Compound & Space group & System & measured & Functional & Volume [Å^3/atom] \\
\hline
CrN & I4/mmm & - & CrN (Fm-3m): volume = 8.92 Å³/atom (diffraction) & r2SCAN+rVV10 & 8.9 \\
W3O5Se4 & Amm2 & - & - & rev-vdW-DF2 & 22.4 \\
Al$_{3}$AsP$_{2}$ & P3m1 & - & - & SevenNet-l3i5 (machine-learned potential) & 21.6 \\
Co$_{3}$Fe & P4/mmm & +1% biaxial strain in the (100) plane & - & PET-OMat-S (machine-learned potential) & 11.2 \\
olivine-type Mg$_{2}$S$_{4}$Sn & - & - & - & MACE-MPA-0 (machine-learned potential) & 22.2 \\
Cu2CaSnSe4 & I-42m & - & - & MACE-MPA-0 (machine-learned potential) & 26.4 \\
Zr3Al3C5 & P63/mmc & - & - & PET-MAD-S 1.6 (machine-learned potential) & 12.2 \\
Cu$_{2}$NNi$_{2}$ & P4/mmm & - & - & r2SCAN & 10.5 \\
rock-salt LaN & Fm-3m & +1% biaxial strain in the (001) plane & unstrained LaN (Fm-3m): volume = 18.62 Å³/atom (diffraction) & PBE+D3(BJ) & 18.7 \\
Ta2O5 & Cmmm & -1% uniaxial strain along [010] & unstrained Ta2O5 (Pmmm): volume = 12.73 Å³/atom (diffraction) & PBE & 14.0 \\
NbW & Pm$\bar{3}$m & - & - & SevenNet-0 (machine-learned potential) & 17.1 \\
CGe$_{2}$Pb$_{2}$Ta & P3m1 & at 0.5 GPa & - & PET-MAD-S 1.6 (machine-learned potential) & 22.1 \\
C$_{2}$MoSi & P3m1 & - & - & PET-OMat-S (machine-learned potential) & 11.6 \\
Ga$_{3}$Ni$_{2}$ & P$\bar{3}$m1 & - & volume = 13.89 Å³/atom (diffraction) & SCAN & 13.4 \\
CuO & P4$_{2}$/mmc & - & CuO (C2/c): volume = 9.85 Å³/atom (diffraction) & LDA & 10.3 \\
cubic GaN & - & +1.5% uniaxial strain along [111] & unstrained GaN (P63mc): volume = 11.52 Å³/atom (diffraction) & GFN1-xTB (tight binding) & 13.0 \\
O$_{3}$W & P$\bar{4}$2$_{1}$m & +1.5% uniaxial strain along [110] & unstrained O3W (P21/c): volume = 13.24 Å³/atom (diffraction) & r2SCAN & 14.0 \\
CaInP$_{2}$Rb & P$\bar{4}$m2 & -1.2% biaxial strain in the (001) plane & - & PBEsol & 32.7 \\
cubic BaTiO3 & Pm-3m & - & volume = 12.87 Å³/atom (diffraction) & SevenNet-l3i5+D3(BJ) (machine-learned potential) & 12.9 \\
rutile GeO$_{2}$ & P4$_{2}$/mnm & -3.6% uniaxial strain along [001] & unstrained GeO2 (P42/mnm): volume = 9.26 Å³/atom (diffraction) & rigid-ion Morse (force field) & 9.3 \\
CGaPr$_{3}$ & Pm$\bar{3}$m & - & - & PBE & 24.4 \\
Ba$_{3}$HfO$_{9}$Sn$_{2}$ & Cmmm & - & - & PBEsol & 14.2 \\
SnGe & P63/mmc & - & - & LDA & 22.8 \\
FePt$_{3}$ & P4/mmm & - & FePt3 (Pm-3m): volume = 14.42 Å³/atom (diffraction) & MACE-MPA-0 (machine-learned potential) & 15.0 \\